formula; symmetry; system; measured; theory; remark; result
PdAuNiSn2; P3m1; -; -; DFT (LDA); -; volume per atom 17.7 Å³/atom
ScVO4 (scandium vanadate); I4_1/amd; lattice fixed to that of DyVO4; unstrained ScVO4 (I41/amd): highest zone-centre phonon 914.2 cm⁻¹ (powder, Raman); DFT (r2SCAN); without LO-TO splitting; highest optical phonon frequency at Γ 839 cm⁻¹
ordered W0.5Mo0.5Pt; Pmmm; -; -; DFT (r2SCAN); -; formation energy -0.22 eV per atom
Ti2Ge3C5; P3m1; on the lattice of Ti2Si3C5; -; DFT (LDA); -; calculated minimum direct band gap 1.347 eV
Mg2SiS4; Fd-3m; -; -; DFT (r2SCAN); -; "cell length a 10.17 Å; mass density 2.590 g/cm³; mean distance to the closest neighbouring atom 2.276 Å; mean interatomic distance between magnesium and its 6 nearest neighbouring atoms 2.566 Å"
CaLaIrCu; Amm2; -; -; vdW-DF-C09; -; formation energy -0.36 eV per atom
Ti3CuRh2; P4/mmm; -; -; DFT (LDA); -; calculated electronic band gap 0.00 eV
PbBi2S4; R-3m; -; -; mBEEF; -; conduction-band effective mass 0.26 m₀
Ti2N (dititanium nitride); Pnnm; lattice fixed to that of Hf2N; -; DFT-PBEsol; without LO-TO splitting; highest optical phonon frequency at Γ 439 cm⁻¹
InCdGaF6; P312; +3.6% biaxial strain in the (0001) plane; -; DFT-PBEsol; without LO-TO splitting; highest optical phonon frequency at Γ 471 cm⁻¹
Hf6C2O; P-31m; -; -; rev-vdW-DF2; -; volume per atom 15.7 Å³/atom
LaIrPt; P-6m2; -; -; DFT-PBEsol; -; volume per atom 21.9 Å³/atom
CV2; P-3m1; +1.2% uniaxial strain along [11-20]; -; rVV10; -; "density of states N(E) averaged over approximately E_F ± 0.2 eV 0.560 states/eV per atom; average v_F 2.963 10⁵ m/s; strain energy E_s 1.088 meV per atom; stress along the uniaxial loading direction (positive for tension) -0.359 GPa"
wurtzite cadmium sulphide; -; under uniaxial strain of +2% in the [11-20] direction; "unstrained CdS (P63mc): density 4.87 g/cm³; unstrained CdS (wurtzite, P63mc): a = 4.137, c = 6.717 Å"; DFT (r2SCAN); -; "cell length a 4.158 Å; length of lattice vector c 6.739 Å; mass density 4.687 g/cm³; mean distance to the closest neighbouring atom 2.549 Å; d_min(S–first shell) 2.549 Å; maximum first-shell S–neighbour separation r_max 2.555 Å"
Be2ZnCdSe4; Pm; -; -; PET-OMat-S (machine-learned potential); -; volume per atom 21.5 Å³/atom
ZnInGaS4; I-4; -; -; DFT-PBEsol; -; volume per atom 21.8 Å³/atom